DFT results

α-trimagnesium dibismuthide (P3̄m1) by r2SCANh → atomic volume 27.7 Å3/atom
H4B2O4 (P21/c) by SCAN → a-axis length 7.316 angstrom, lattice parameter b 7.606 angstrom, c-axis length 7.010 angstrom, crystallographic angle β 115.87 °
B₆LaNi₁₂ (Cmc2₁) by HSEsol → spin moment per Ni atom 0.16 μ_B
NaCl-type caesium fluoride by DFT-PBEsol → elastic tensor component C33 48.5 GPa, elastic tensor component C44 7.7 GPa, elastic tensor component C66 7.7 GPa [measured: C44 = 7.03 GPa (NaCl structure)]
caesium silver bismuth chloride double perovskite by vdW-DF3-opt2 → elastic tensor component C33 51.6 GPa, elastic tensor component C44 8.5 GPa, elastic tensor component C66 8.5 GPa [measured: C44 = 8.55 GPa (single crystal, 293 K, Brillouin light scattering)]
cubic perovskite barium iridium trioxide by MS2 → atomic volume 13.0 Å3/atom [measured: volume = 13.79 Å³/atom (diffraction)]
wurtzite CdS (P63mc) by SCAN (remark: without LO-TO splitting) → highest phonon wavenumber at q = 0 (without LO–TO splitting) 293 1/cm [measured: CdS (F-43m): highest zone-centre phonon = 246 cm⁻¹ (film, 4.1 nm, 100 K, in situ resonant Raman)]
Cl₇Nb₃Se₅ (P2₁/m), r2SCAN+rVV10 optimized structure by G0W0 from HSE06 → calculated energy gap 2.55 eV [measured: band gap = 1.49 eV (monoclinic, 300 K)]